Calculated properties

Q: What does r²SCAN+rVV10 give for the Al2Ge2Sc5(010) surface in #62?
A: The WF is 4.7 eV.

Task: estimate the HSE06 result for O8TlV3 in #11.
Answer: calculated min. direct gap 2.86 eV and calculated Eg (with SOC) 2.85 eV

Q: What does r²SCAN+D4 give for BHo in #166 (remark: 4f moments left out; the magnetic order is undecided)?
A: The largest atomic magnetic moment is 0.02 Bohr magnetons, the magnetization is 0.03 T and the Fermi-level spin polarization magnitude is 1 %.

Q: What does r²SCAN, against HSE06's band edges give for the Ni_i defect in alpha-O5TiY2?
A: The defect donor level below the conduction band edge is 1.81 eV and the min(ET − EV, EC − ET) for the deepest defect level is 2.41 eV.

Task: estimate the r²SCAN result for BaCu2S4Sn in #152.
Answer: high-frequency dielectric constant ε∞ (r2SCAN) 7.85
When BaCu2S4Sn (trigonal P31) is measured, the electronic permittivity is 4.8 (film, spectroscopic ellipsometry).

Task: estimate the PBEsol result for the FeGeTa(112) surface in #62 (ISPIN = 1).
Answer: surface energy γ 2.2 J m-2

Task: estimate the HSEsol result for Ag16In15AsSe16S16 in C2.
Answer: V/N 25 A^3/atom

Q: What does the study of doping limits (r²SCAN, against HSE06's band edges) give for AsKMg in #129?
A: The n-type doping limit (E_CBM − EF) is -0.42 eV, the VBM-referenced Fermi energy at the hole-doping limit is -0.49 eV and the lower of the two doping limits, each measured into the gap from its band edge is -0.49 eV.

Task: estimate the HSE06 result for CrGeO6Sb in #102.
Answer: largest atomic magnetic moment 2.44 Bohr magnetons, magnetization 0.00 T and energy advantage of parallel spin alignment over the best alternative arrangement -2 meV per magnetic atom

Q: What does HSE06 give for Mg4ZnSe5 in Cmc21?
A: The calculated min. direct gap is 3.43 eV and the calculated Eg (with SOC) is 3.31 eV.

Q: What does the study of adsorption in HSE06 (starting from r²SCAN+rVV10's structures) give for the Al2Ca5Sb6(041) surface in #55?
A: The HSE06-calculated hydrogen adsorption energy ΔE_H is -0.51 eV.

Q: What does r²SCAN+rVV10 give for the RbS4Tl(111) surface in #125?
A: The WF is 3.8 eV.

Q: What does the study of a defect (r²SCAN+rVV10, along one configuration coordinate) give for the Bi_Te defect in AgGaSTe in #9?
A: The full width at half-maximum (FWHM) of the defect-related PL band at 300 K is 0.22 eV and the defect Huang-Rhys factor S is 6.9.

Task: estimate the r²SCAN result for GeS4Sc6 in #12.
Answer: net magnetic moment μ 0.0 μ_B/atom

Q: What does r²SCAN+rVV10 give for AgGa2LiTe4 in #82?
A: The net magnetic moment μ is 0.0 μ_B/atom.

Task: estimate the r²SCAN+rVV10 result for P16Sb16Sn16Zn15Zr in #1.
Answer: incompressibility 60 GPa

Q: What does r²SCAN give for the CuSb3Ti2(001) surface in #115 (slab: large)?
A: The r2SCAN-calculated adsorption energy E_ads for OH is -0.37 eV.

Q: What does PBEsol give for N3ScTi2 in #164?
A: The modulus of rigidity (G) is 190 GPa and the Young's modulus of elasticity is 462 GPa.

Q: What does r²SCAN give for Cu2S2SeSi in #44?
A: The modulus of rigidity (G) is 36 GPa and the Young's modulus of elasticity is 94 GPa.

Task: estimate the r²SCAN result for the Ga2O6Sr3(0001) surface in #167 (remark: perhaps lowered by a distortion).
Answer: surface energy γ 1.0 J m-2

Q: What does evGW0 give for Ba3Hf2O7 in #139?
A: The calculated band gap is 5.9 eV.

Task: estimate the r²SCAN result for C2Cr3Ga in #194 (ISPIN = 1).
Answer: density ρ 6.81 g/cm³, E_coh 4.67 eV per atom and Fermi-level density of states 1.044 per eV per atom

Task: estimate the r²SCAN result for the La4S3Te(01-18) surface in #166.
Answer: surface energy γ 0.6 J m-2

Q: What does r²SCAN give for Nb3C2 in Immm?
A: The net magnetic moment μ is 0.0 μ_B/atom.

Q: What does r²SCAN give for Nb2S in #129?
A: The modulus of rigidity (G) is 51 GPa and the Young's modulus of elasticity is 124 GPa.

Q: What does r²SCAN give for Ge2Ho2Mg in #127?
A: The modulus of rigidity (G) is 63 GPa and the Young's modulus of elasticity is 151 GPa.

Task: estimate the r²SCAN result for AsSc5Se4 in #71.
Answer: modulus of rigidity (G) 49 GPa and Young's modulus of elasticity 125 GPa

Q: What does r²SCAN give for PTbTi in #129?
A: The incompressibility is 106 GPa.

Q: What does r²SCAN give for CrMgO4 in #12?
A: The calculated band gap is 2.6 eV.

Q: What does r²SCAN give for AgInMg2Te4 in #121?
A: The V/N is 34 A^3/atom.

Task: estimate the r²SCAN result for interstitial C in SrNb4O6 in P4/mmm.
Answer: binding energy (BE) of one additional C atom 0.03 eV, relaxation volume of one C interstitial 6.2 Å³ and Δμ_tot of the cell upon incorporation of a single C atom 0.00 Bohr magnetons

Task: estimate the HSE06+D3 result for Al5CuTe8 in #111.
Answer: V/N 29 A^3/atom